Q: What does DFT (r2SCAN) give for orthorhombic Cd<sub>2</sub>Fe (space group Cmcm, #63)?
A: The net magnetization is 0.91 Bohr magnetons per atom.

Q: What does DFT-PBEsol give for L21 GaCo<sub>2</sub>Ta (-1.2% (001) biaxial strain)?
A: The net magnetization is 0.48 Bohr magnetons per atom.

Task: estimate the r²SCAN+rVV10 result for rhombohedral MnCaSi<sub>2</sub>O<sub>6</sub> (space group R-3, #148).
Answer: net magnetization 0.50 Bohr magnetons per atom

Q: What does hybrid DFT (HSE06) give for monoclinic HgMn<sub>3</sub>Te<sub>4</sub> (space group Pm, #6) (remark: not the ground state)?
A: The net magnetization is 1.87 Bohr magnetons per atom.

Task: estimate the hybrid DFT (HSE06) result for rhombohedral Mn<sub>3</sub>HgS<sub>2</sub>Te<sub>2</sub> (space group R3m, #160) (remark: not the ground state).
Answer: net magnetization 1.88 Bohr magnetons per atom

Task: estimate the hybrid DFT (HSE06) result for tetragonal CuMn<sub>3</sub>N (space group P-4m2, #115).
Answer: net magnetization 0.00 Bohr magnetons per atom

In the lab, FeBaO3 (Pm-3m) shows a saturation moment per atom of 0.7 μB (cubic perovskite, powder, in a saturating field, magnetisation).
Q: What does rVV10+U give for cubic FeBaO<sub>3</sub>?
A: The net magnetization is 0.82 Bohr magnetons per atom.

Task: estimate the optB88-vdW result for trigonal Ir<sub>6</sub>CoFe<sub>2</sub> (space group P-31m, #162) (+4.5% (0001) biaxial strain).
Answer: net magnetization 0.82 Bohr magnetons per atom

Q: What does r²SCAN+SOC give for tetragonal AgCoSc<sub>2</sub> (space group P4/mmm, #123) (remark: doubtful)?
A: The net magnetization is 0.17 Bohr magnetons per atom.

Q: What does MS1 give for tetragonal Ir<sub>3</sub>Mn (space group P4/mmm, #123) (+2.25% (110) biaxial strain) (remark: not the ground state)?
A: The net magnetization is 0.00 Bohr magnetons per atom.

Q: What does DFT-PBEsol give for PdNi2Ga (space group P4/mmm)?
A: The net magnetization is 0.18 Bohr magnetons per atom.

Task: estimate the DFT-PBEsol result for tetragonal InNiCoHf (space group I-4m2, #119).
Answer: net magnetization 0.00 Bohr magnetons per atom

Q: What does DFT (r2SCAN) give for orthorhombic Pt<sub>2</sub>Ir<sub>3</sub>Gd (space group Cmmm, #65)?
A: The net magnetization is 1.15 Bohr magnetons per atom.

Task: estimate the DFT (r2SCAN) result for cubic Fe<sub>5</sub>Nb (space group F-43m, #216) (6 GPa).
Answer: net magnetization 1.89 Bohr magnetons per atom

Q: What does DFT-PBEsol give for rhombohedral RuNaF6 (space group R-3) (remark: doubtful: it relaxed to a cell whose proportions differ from the given one's by over 8%)?
A: The net magnetization is 0.38 Bohr magnetons per atom.

Q: What does LAK give for CaVSb2 (space group R3m)?
A: The net magnetization is 0.45 Bohr magnetons per atom.

Q: What does DFT-PBEsol give for tetragonal ZnPt<sub>2</sub>Fe (space group P4/mmm, #123)?
A: The net magnetization is 0.85 Bohr magnetons per atom.

Task: estimate the DFT (r2SCAN) result for rhombohedral RhCsF<sub>6</sub> (space group R-3, #148).
Answer: net magnetization 0.25 Bohr magnetons per atom

Task: estimate the PBEsol+SOC result for KRhF6 (space group R-3).
Answer: net magnetization 0.25 Bohr magnetons per atom

Task: estimate the r²SCAN+rVV10 result for cubic CoFeMoSi (space group F-43m, #216).
Answer: net magnetization 0.71 Bohr magnetons per atom

Task: estimate the DFT-PBEsol result for rhombohedral PrNaSe<sub>2</sub> (space group R-3m, #166).
Answer: net magnetization 0.50 Bohr magnetons per atom

Q: What does OFR2 give for Au2NiGa (space group P4/mmm) (on the lattice of Ir2NiGa)?
A: The net magnetization is 0.00 Bohr magnetons per atom.

Q: What does LDA+U give for orthorhombic ordered CuSn<sub>0.5</sub>Si<sub>0.5</sub>O<sub>3</sub> (space group Pmm2, #25) (at the lattice parameters of Cu<sub>2</sub>SnGeO<sub>6</sub>)?
A: The net magnetization is 0.20 Bohr magnetons per atom.

Q: What does HSE12s give for tetragonal Au<sub>2</sub>CuV (space group I-4m2, #119) (remark: not the ground state)?
A: The net magnetization is 0.86 Bohr magnetons per atom.

Task: estimate the SCAN result for orthorhombic GaFe<sub>3</sub> (space group Immm, #71) (uniaxial strain ∥ [010]: -1%).
Answer: net magnetization 1.91 Bohr magnetons per atom

Task: estimate the v2-sregTM result for rutile VO<sub>2</sub> (+1.5% (110) biaxial strain).
Answer: net magnetization 0.33 Bohr magnetons per atom

Experimentally, SnCo2Sc (Fm-3m) at ambient pressure has a saturation moment per atom of 0.255 μB (at 4.2 or 5 K).
Task: estimate the OFR2 result for cubic SnCo<sub>2</sub>Sc (space group Fm-3m, #225) (5 GPa).
Answer: net magnetization 0.26 Bohr magnetons per atom

Q: What does TASK give for tetragonal MnCu<sub>2</sub>SiSe<sub>4</sub> (space group I-42m, #121) (at the lattice parameters of Cu<sub>2</sub>CdSiSe<sub>4</sub>)?
A: The net magnetization is 0.62 Bohr magnetons per atom.

Task: estimate the DFT-PBEsol result for TaMnIr2 (space group I-4m2) (remark: not the ground state).
Answer: net magnetization 0.52 Bohr magnetons per atom

Q: What does AM05 give for tetragonal Ni<sub>2</sub>Co<sub>5</sub>Mn (space group I4/mmm, #139) (at the lattice parameters of MnCo<sub>5</sub>Pt<sub>2</sub>)?
A: The net magnetization is 1.64 Bohr magnetons per atom.

Q: What does DFT (r2SCAN) give for CuAl2-type FeGe<sub>2</sub> (+0.8% (110) biaxial strain)?
A: The net magnetization is 0.59 Bohr magnetons per atom.

Q: What does WC give for L12 TiCo3 (space group Pm-3m) (+0.75% biaxial strain in the (001) plane)?
A: The net magnetization is 0.68 Bohr magnetons per atom.